Simulation summary

[revPBE+D3] CsCl-type AuTm: unit-cell edge length a = 3.494 Å [experiment: a = 3.516 Å (diffraction)]
[DFT-r2SCAN] BaGa4Se7 (BGSe) (Pc): unit-cell edge length a = 7.690 Å, b lattice parameter = 6.586 Å, lattice parameter c = 14.865 Å, angle between the a and c axes = 120.94 deg [experiment: a = 7.625, b = 6.511, c = 14.702 Å (X-ray diffraction, on the paper's own axes)]
[DFT-HSE06] orthorhombic silicon disulfide (Ibam): unit-cell edge length a = 6.185 Å, b lattice parameter = 11.093 Å, lattice parameter c = 5.557 Å [experiment: a = 5.564 Å (structure determination, on the paper's own axes)]
[rVV10] mullite-type Bi2Fe4O9: unit-cell edge length a = 8.013 Å, b lattice parameter = 8.577 Å, lattice parameter c = 6.035 Å [experiment: a = 7.905, b = 8.428, c = 6.005 Å (diffraction, on the paper's own axes)]
[optB88-vdW] lime (calcium oxide): unit-cell edge length a = 4.795 Å [experiment: a = 4.8 Å (cF8)]
[DFT-r2SCAN] CdEuGeSe4 (Ama2): unit-cell edge length a = 10.770 Å, b lattice parameter = 10.653 Å, lattice parameter c = 6.719 Å [experiment: a = 10.752, b = 10.627, c = 6.674 Å (293 K, X-ray diffraction, on the paper's own axes)]
[r2SCAN+D3] C15b Ni5Zr: unit-cell edge length a = 6.614 Å [experiment: a = 6.708 Å (powder, X-ray diffraction)]
[vdW-DF2] A15 Nb3Pb (Pm-3n): unit-cell edge length a = 5.497 Å [experiment: a = 5.333 Å (diffraction)]
[DFT-PBE] rock-salt ytterbium monoselenide: unit-cell edge length a = 5.850 Å [experiment: a = 5.932 Å (diffraction)]
[DFT-r2SCAN] Tl2Te3 (dithallium tritelluride) (Cc): unit-cell edge length a = 12.121 Å, b lattice parameter = 6.849 Å, lattice parameter c = 10.433 Å, angle between the a and c axes = 122.34 deg
[optB86b-vdW] brucite Mg(OH)2 (P-3m1): unit-cell edge length a = 3.163 Å, lattice parameter c = 4.667 Å [experiment: a = 3.147, c = 4.769 Å (brucite, 299 K, X-ray diffraction)]
[PBE0] cubic mercury telluride (F-43m): unit-cell edge length a = 6.557 Å [experiment: a = 6.46 Å (sphalerite, 298 K)]
[RPBE] Cs2HgCl4 (Pnma): unit-cell edge length a = 10.360 Å, b lattice parameter = 8.231 Å, lattice parameter c = 14.734 Å [experiment: a = 9.814, b = 7.602, c = 13.42 Å (295 K, diffraction, on the paper's own axes)]
[HSE06+D3] Cr2O3 (chromia) (R-3c): unit-cell edge length a = 4.919 Å, lattice parameter c = 13.523 Å [experiment: a = 4.954, c = 13.584 Å (hexagonal)]
[DFT-r2SCAN] LiFePO4 (lithium iron phosphate) (Pnma): unit-cell edge length a = 10.296 Å, b lattice parameter = 5.992 Å, lattice parameter c = 4.682 Å [experiment: a = 10.332, b = 6.01, c = 4.692 Å (diffraction, on the paper's own axes)]
[PBE+D3] CeVO4 (I41/amd): unit-cell edge length a = 7.308 Å, lattice parameter c = 6.449 Å [experiment: a = 7.399, c = 6.496 Å (zircon)]
[optB88-vdW] Au2Ti (I4/mmm): unit-cell edge length a = 3.462 Å, lattice parameter c = 8.602 Å [experiment: a = 3.419 Å]
[vdW-DF3-opt2] RhGe (Pnma): unit-cell edge length a = 5.683 Å, b lattice parameter = 3.317 Å, lattice parameter c = 6.438 Å [experiment: a = 5.7, b = 3.25, c = 6.48 Å (diffraction, on the paper's own axes)]
[r2SCAN+rVV10] defect stannite HgIn2Te4: unit-cell edge length a = 6.217 Å, lattice parameter c = 12.663 Å [experiment: a = 6.186, c = 12.37 Å (defect stannite)]
[revPBE+D3] åkermanite (dicalcium magnesium disilicate): unit-cell edge length a = 7.836 Å, lattice parameter c = 5.002 Å [experiment: a = 7.84, c = 5.015 Å (åkermanite)]
[r2SCAN0] CdMoTeO6 (P-421m): unit-cell edge length a = 5.248 Å, lattice parameter c = 9.133 Å [experiment: a = 5.284 Å (tetragonal)]
[OFR2] Ru2VSi (Fm-3m): unit-cell edge length a = 5.881 Å
[LAK] BiO12P3Pb3 (Cc): unit-cell edge length a = 10.525 Å, b lattice parameter = 14.855 Å, lattice parameter c = 9.102 Å, angle between the a and c axes = 125.25 deg
[DFT-PBEsol] alpha-beryllium bromide: unit-cell edge length a = 5.865 Å, b lattice parameter = 10.820 Å, lattice parameter c = 5.518 Å [experiment: a = 5.569, b = 10.405, c = 5.543 Å (diffraction, on the paper's own axes)]
[r2SCANh] sodium sulfate-V: unit-cell edge length a = 5.843 Å, b lattice parameter = 9.713 Å, lattice parameter c = 12.234 Å [experiment: a = 5.86 Å (oF56, on the paper's own axes)]
[MS2] CuIn3K2Se6 (C2/c): unit-cell edge length a = 11.536 Å, b lattice parameter = 11.548 Å, lattice parameter c = 21.408 Å, angle between the a and c axes = 97.90 deg
[revPBE] calcium metagermanate perovskite (Pnma): unit-cell edge length a = 5.410 Å, b lattice parameter = 7.599 Å, lattice parameter c = 5.363 Å [experiment: a = 5.269, b = 7.445, c = 5.261 Å (diffraction, on the paper's own axes)]
[rVV10] defect chalcopyrite cadmium thiogallate (I-4): unit-cell edge length a = 5.602 Å, lattice parameter c = 10.350 Å [experiment: a = 5.577, c = 10.08 Å (defect chalcopyrite, 298 K)]
[optB86b-vdW] CdS4Tm2 (Fd-3m): unit-cell edge length a = 11.092 Å [experiment: a = 11.1 Å (spinel)]
[rVV10] AlC3Nb4 MAX phase: unit-cell edge length a = 3.168 Å, lattice parameter c = 24.412 Å [experiment: a = 3.13, c = 24.12 Å]
[optB86b-vdW] EuVO4 (europium orthovanadate) (I4_1/amd): unit-cell edge length a = 7.271 Å, lattice parameter c = 6.387 Å [experiment: a = 7.236, c = 6.366 Å (powder XRD at ambient conditions)]
[LAK] beta-pyrochlore KO6Os2: unit-cell edge length a = 10.160 Å [experiment: a = 10.086 Å (diffraction)]